MAX-phase V2GaC: theory against experiment

Lattice constant c: calculated: r2SCAN 12.79 Å | experiment: 12.84 Å (MAX phase); 12.875 Å (295 K, powder XRD)
Density: calculated: revTPSS 6.54 g/cm³; r2SCAN 6.471 g/cm³; PBEsol 6.58 g/cm³ | experiment: 6.39 g/cm³ (theoretical density from lattice parameters)
Lattice constant a: calculated: r2SCAN 2.917 Å | experiment: 2.93 Å (MAX phase); 2.937 Å (295 K, powder XRD)